First-principles data

- GaCuSTe (space group P-3m1): HSE06+D3(BJ) (remark: without LO-TO splitting) top optical phonon 342 cm⁻¹
- ordered Mg0.5Hg0.5O (space group R-3m): HSE06 (remark: without LO-TO splitting) top optical phonon 699 cm⁻¹
- Ba2Au2CoO2Se2 (space group I4/mmm), on the lattice of Ba2Ag2CoO2Se2: PBEsol (remark: without LO-TO splitting) top optical phonon 389 cm⁻¹
- CaLa2SiO6 (space group R-3): r2SCAN (remark: without LO-TO splitting) top optical phonon 737 cm⁻¹
- Al8P4As3Sb (space group P3m1): PBEsol (remark: without LO-TO splitting) top optical phonon 454 cm⁻¹
- ScSO (space group Cmce): PBEsol (remark: without LO-TO splitting) top optical phonon 603 cm⁻¹
- HfSn2PtS8 (space group C2/m), +3% biaxial strain in the (100) plane, other dimensions held: PET-OMAD-S (machine-learned potential) (remark: without LO-TO splitting) top optical phonon 316 cm⁻¹
- MoPt2-type Pt2V (space group Immm): PET-MAD-S 1.6 (machine-learned potential) (remark: without LO-TO splitting) top optical phonon 222 cm⁻¹
- lithium peroxide (space group C2/m), pressure: 3 GPa: PBEsol (remark: without LO-TO splitting) top optical phonon 895 cm⁻¹ [lab value: LiO (P63/mmc) at ambient pressure: highest zone-centre phonon = 790 cm⁻¹ (powder, Raman)]
- L12 PbPt3: PBEsol (remark: without LO-TO splitting) top optical phonon 157 cm⁻¹
- PtSrBaBr (space group P2_1/m), with the lattice vectors of BaSrPtI: MACE-MPA-0 (machine-learned potential) (remark: without LO-TO splitting) top optical phonon 110 cm⁻¹
- Cd7S6Se (space group R3m): Stillinger-Weber (force field) (remark: without LO-TO splitting) top optical phonon 379 cm⁻¹
- RbO2F2 (space group C2/m): PBEsol (remark: without LO-TO splitting) top optical phonon 1602 cm⁻¹
- α-N (space group Pa-3), at 1.5 GPa: HSE06+D3 (remark: without LO-TO splitting) top optical phonon 2565 cm⁻¹ [lab value: N2 (Pa-3) at ambient pressure: highest zone-centre phonon = 2328 cm⁻¹ (Raman)]
- Pt2CuGa (space group Pmmm): HSE06 (remark: without LO-TO splitting) top optical phonon 208 cm⁻¹
- Al2Ru3Mo (space group P4/mmm), with the lattice vectors of MoRu3Si2: PBEsol (remark: without LO-TO splitting) top optical phonon 367 cm⁻¹
- W3N2 (space group R-3m): PBEsol (remark: without LO-TO splitting) top optical phonon 592 cm⁻¹
- CsCl-type PdLi (space group Pm-3m), ε_biax = +1% in the (111) plane: LDA (remark: without LO-TO splitting) top optical phonon 418 cm⁻¹
- Sc2TeS (space group R3m): PBEsol (remark: without LO-TO splitting) top optical phonon 349 cm⁻¹
- PtSe2Br6 (space group P-1): rVV10 (remark: without LO-TO splitting) top optical phonon 254 cm⁻¹
- In4CuNi (space group P4/mmm): PET-MAD-S 1.6 (machine-learned potential) (remark: without LO-TO splitting) top optical phonon 181 cm⁻¹
- NbScMg2O6 (space group Fm-3m): MACE-MPA-0 (machine-learned potential) (remark: without LO-TO splitting) top optical phonon 879 cm⁻¹
- chalcopyrite CuBS2: r2SCAN (remark: without LO-TO splitting) top optical phonon 653 cm⁻¹
- cubic Laves phase Co2Ti, +5.4% shear deformation between [001] and [110]: PET-MAD-S 1.6 (machine-learned potential) (remark: without LO-TO splitting) top optical phonon 408 cm⁻¹
- CsRb2Na3Sb2 (space group R-3m): r2SCAN (remark: without LO-TO splitting) top optical phonon 254 cm⁻¹
- Al2GaP2As (space group Imm2): PET-OMAD-S (machine-learned potential) (remark: without LO-TO splitting) top optical phonon 427 cm⁻¹
- tin(IV) selenide (space group R-3m): rev-vdW-DF2 (remark: without LO-TO splitting) top optical phonon 232 cm⁻¹
- CoSrO6Br (space group P312), +1% uniaxial deformation along [0001], cell otherwise fixed: r2SCAN (remark: without LO-TO splitting) top optical phonon 706 cm⁻¹
- RbO2Cl (space group Cmcm), +1.8% shear deformation between [001] and [100]: r2SCAN (remark: without LO-TO splitting) top optical phonon 829 cm⁻¹
- Al3RhCo2 (space group Cmmm): r2SCAN (remark: without LO-TO splitting) top optical phonon 393 cm⁻¹
- A15 AuTa3, uniaxial strain ∥ [001]: -0.5%: EAM (force field) (remark: without LO-TO splitting) top optical phonon 200 cm⁻¹
- ordered AuBr0.5I0.5 (space group P-42_1m), uniaxial strain ∥ [110]: -0.5%: rVV10 (remark: without LO-TO splitting) top optical phonon 213 cm⁻¹